| compound | space group | case | lab value | theory | remark | result |
|---|---|---|---|---|---|---|
| beta-Si3N4 | P63/m, #176 | +1.2% uniaxial strain along [1-100] | unstrained Si3N4 (P63/m): volume = 10.39 Å³/atom (150 K, diffraction) | PET-OMat-S (machine-learned potential) | - | volume 10.7 Å³ per atom |
| TaN | I41md, #109 | -1.5% biaxial strain in the (110) plane | unstrained TaN (ε, hexagonal, P-62m): band gap = 0 eV (a metal, no gap) | PBEsol0 | doubtful: the step to a band edge, which was taken from another method's bands, may not hold here | calculated band gap 1.75 eV |
| MoWN2 | Pmm2, #25 | - | - | DFT-PBEsol | - | volume 10.0 Å³ per atom |
| RuBiO3 | R3c, #161 | - | - | SevenNet-l3i5 (machine-learned potential) | - | bulk modulus 138 GPa |